DFT results

TaBe2 in P6/mmm; r²SCAN; modulus of rigidity: 150 GPa; Young's modulus of elasticity: 352 GPa
Li12C2O5 in Pmmm; r²SCAN; magnetic moment: 0.00 μB/atom
B1 neodymium antimonide; r²SCAN+rVV10 (remark: 4f moments left out); magnetic moment: 0.00 μB/atom [expt.: saturation moment per atom = 1.405 μB (single crystal, in a saturating field, 1.8 K, high-field magnetization)]
Ruddlesden-Popper Sr2CoO4; r²SCAN+U; E_f: -2.27 eV atom⁻¹
TiO (titanium monoxide) in Pm-3m; r²SCAN+U; maximum local magnetic moment: 0.59 Bohr magnetons; saturation magnetisation μ_0M_s: 0.10 T; abs(P(E_F)): 1 %; energy of the lowest non-ferromagnetic order relative to the ferromagnetic state: -5 meV per magnetic atom
KCu3Te3 in Fmmm; r²SCAN+rVV10; magnetic moment: 0.00 μB/atom
ZrOS (zirconium oxysulfide) in P3m1; r²SCAN+rVV10; atomic volume: 16.9 Å³/atom [expt.: ZrOS (P213): volume = 15.40 Å³/atom (diffraction)]
HfRh6B3 in P6_3mc; r²SCAN; magnetic moment: 0.00 μB/atom